Computed values

## trigonal Pa2NTe2 (P-3m1)
vdW-DF-cx results
volume per atom: 24.7 Å3/atom

## monoclinic La2SiO4Se (P2/c)
DFT (PBE) results
volume per atom: 17.1 Å3/atom

## cubic NaCdP (F-43m)
DFT (r2SCAN) results
volume per atom: 21.6 Å3/atom

## rhombohedral LiAgFe4O8 (R3m)
DFT (r2SCAN) results
volume per atom: 10.9 Å3/atom

## orthorhombic RbTlNi3S4 (Cmmm)
r²SCAN+rVV10 results
volume per atom: 20.9 Å3/atom

## TlCu7Se4 (Cm)
DFT (r2SCAN) results
volume per atom: 17.8 Å3/atom

## monoclinic PbCuO3 (Cc)
DFT (r2SCAN) results
volume per atom: 12.1 Å3/atom

## monoclinic SbTeI (C2/m)
DFT (PBE) results
volume per atom: 39.8 Å3/atom
expt.: volume = 34.63 Å³/atom (diffraction)

## orthorhombic Sr2PdO3 (Immm)
DFT (PBE) results
volume per atom: 15.5 Å3/atom
expt.: volume = 15.10 Å³/atom (diffraction)

## tetragonal Cs2CuNiO4 (P42/m)
r²SCAN+U results
volume per atom: 17.5 Å3/atom

## rhombohedral KTiTe2 (R3m)
r²SCAN+rVV10 results
volume per atom: 29.0 Å3/atom

## RbCaOsO4 (P4/nmm)
DFT (r2SCAN) results
volume per atom: 14.2 Å3/atom

## orthorhombic CsMnHfAsS2 (Cmcm)
hybrid DFT (HSE06) results
volume per atom: 26.6 Å3/atom

## Sr2CaWO6 (P21/c)
DFT (r2SCAN) results
volume per atom: 13.9 Å3/atom
expt.: volume = 13.84 Å³/atom (293 K, diffraction)

## tetragonal BaBeO2 (I4/mcm)
r²SCAN+rVV10 results
volume per atom: 15.4 Å3/atom

## Hf3Os2CuBe (I4mm)
DFT (r2SCAN) results
volume per atom: 16.1 Å3/atom

## SrLa2Pt3Bi4 (I-42d)
DFT (PBE) results
volume per atom: 27.5 Å3/atom

## stannite-type CuZn2GaSe4
DFT (r2SCAN) results
volume per atom: 22.3 Å3/atom

## tetragonal CaMn2Sb2 (I41md)
hybrid DFT (HSE06) results
volume per atom: 27.2 Å3/atom

## La5CAs3 (P63/mcm)
DFT (r2SCAN) results
volume per atom: 26.3 Å3/atom

## monoclinic Rb2FeAuCl6 (C2/m)
r²SCAN+U+rVV10 results
volume per atom: 26.1 Å3/atom

## palmierite-type Ba3Nb2O8 (R-3m)
DFT (PBE) results
volume per atom: 17.9 Å3/atom
expt.: volume = 17.29 Å³/atom (diffraction)

## BaMg2(AsO4)2 (R-3)
DFT (r2SCAN) results
volume per atom: 13.0 Å3/atom

## trigonal SrV2F6 (P-31m)
DFT (r2SCAN) results
volume per atom: 14.7 Å3/atom

## hexagonal LiTlCl2 (P63mc)
r²SCAN+rVV10 results
volume per atom: 25.9 Å3/atom

## tetragonal YCrO4 (I41/a)
PBE+U results
volume per atom: 12.0 Å3/atom
expt.: YCrO4 (I41/amd): volume = 13.17 Å³/atom (diffraction)

## tetragonal Ti4ReOs2Pt (I4/mmm)
DFT (PBE) results
volume per atom: 15.1 Å3/atom

## tetragonal ZrHgAs2 (P-4m2)
DFT (r2SCAN) results
volume per atom: 28.5 Å3/atom

## triclinic RbAlW2O8 (P-1)
DFT (r2SCAN) results
volume per atom: 14.3 Å3/atom

## orthorhombic LiAlC (Pnma)
hybrid DFT (HSE06) results
volume per atom: 9.9 Å3/atom

## tetragonal Hg2AlF4 (I4/mmm)
DFT (PBE) results
volume per atom: 15.9 Å3/atom

## tetragonal Sc2Al (I4/mcm)
DFT (r2SCAN) results
volume per atom: 22.7 Å3/atom